DFT results

Q: What does r2SCAN give for CeFeGe3 (No. 107) (under 2.5 GPa)?
A: The volume per atom is 17.6 A^3/atom.

Task: estimate the Stillinger-Weber (force field) result for ZnCd3SSeTe2 (No. 8).
Answer: polycrystalline shear wave velocity 2.174 km s⁻¹ and elastic-constant Debye temperature T_D 236.2 K

Task: estimate the r2SCAN result for CaSc2ZrO6 (R3).
Answer: static dielectric constant κ 17.5

Q: What does PBEsol give for Cu2ZnSnS4 (I-42m)?
A: The min. optical phonon freq. at Γ (imag. as negative) is 73.29 cm⁻¹, the lattice thermal conductivity at 300 K, averaged over x, y and z is 13.25 W/mK, the κ_L perpendicular to c at 300 K is 13.74 W/mK, the κ_ph ∥ c at 300 K is 12.27 W/mK and the lattice thermal conductivity (κ_xx + κ_yy + κ_zz)/3 at 300 K with one isotope per element is 13.54 W/mK.
Experimentally, Cu2ZnSnS4 (I-42m) has a thermal conductivity of 3 W/(m K) (300 K, measured total conductivity of a poor electrical conductor).

Task: estimate the PBEsol+DMFT result for trigonal Ti2C (No. 166).
Answer: maximum long-time d-shell magnetic moment in the paramagnetic phase 0.109 μB, maximum instantaneous local moment of a d shell 1.569 μB and quasiparticle mass enhancement 1.141

Task: estimate the vdW-DF3-opt1 result for SrNiAuZn2 (No. 63).
Answer: volume per atom 19.0 A^3/atom

Q: What does r²SCAN+rVV10 give for CaRhNi (Imma)?
A: The formation enthalpy is -0.32 eV atom⁻¹.

Q: What does r²SCAN+D3(BJ) give for InSbS3 (No. 12) ((100) plane strained biaxially by -0.5%)?
A: The lattice constant a is 19.00 Å, the cell length b is 3.964 Å, the cell length c is 6.431 Å, the ρ is 4.570 g cm⁻³, the mean distance to the closest neighbouring atom is 2.527 Å and the shortest In nearest-neighbour distance is 2.534 Å.

Q: What does mBEEF give for Sc2AuAg3 (P4mm)?
A: The computed energy band gap is 0.00 eV.

Q: What does PBEsol give for CsAgSnCl6 (No. 149) (shear strain of +4.5% between the [11-20] and [1-100] directions)?
A: The computed energy band gap is 1.70 eV.

Task: estimate the r2SCAN result for Ge2SnS2Se (No. 8) (remark: doubtful: it relaxed to a cell whose proportions differ from the given one's by over 8%).
Answer: volume per atom 23.8 A^3/atom

Task: estimate the PBEsol result for RuIrGa2 (P4/mmm).
Answer: ρ_ph(300 K) in the ab plane 5.455 micro-ohm cm, phonon-limited electrical resistivity ρ_c at 300 K 6.583 micro-ohm cm, electron-phonon coupling strength λ 0.233 and electronic mean free path at T = 300 K 19.77 nm